{"compound": "Ge₂Si₂Ti₃V", "space_group": "Pmmm, #47", "system": "+1.6% (001) biaxial strain", "method": "PET-MAD-S 1.6 (machine-learned potential)", "volume [Å³ per atom]": 15.1}
{"compound": "Ir2Co3Ni", "space_group": "C2/m", "method": "SevenNet-0 (machine-learned potential)", "shear modulus (Hill average) [GPa]": 69.81, "Young's modulus (Hill average) [GPa]": 190.5}
{"compound": "Si2CGe", "space_group": "Cm", "system": "-1.5% biaxial strain in the (001) plane", "method": "DFT (LDA)", "density of states within about 0.2 eV of the Fermi level [states/eV per atom]": 0.355}
{"compound": "NaCuCl2", "space_group": "Amm2", "method": "PET-OMAD-S (machine-learned potential)", "volume [Å³ per atom]": 19.2}
{"compound": "CuGaO₂", "space_group": "Cmc2₁, #36", "method": "rev-vdW-DF2", "volume [Å³ per atom]": 11.7, "measured": "CuGaO2 (R-3m): volume 11.32 Å³/atom (diffraction)"}
{"compound": "HfN₂Zr", "space_group": "P4/mmm, #123", "method": "DFT-PBEsol", "remark": "doubtful", "mean Fermi velocity [10⁵ m/s]": 10.20}
{"compound": "CdO₂Zn", "space_group": "P3m1, #156", "system": "in the unit cell of HgZnO₂", "method": "HSE06+D3(BJ)", "theoretical band gap [eV]": 1.31}
{"compound": "Cs₆Ni₂O₅", "space_group": "C2/m, #12", "method": "PBE+U", "largest spin moment on one atom [μB]": 1.600}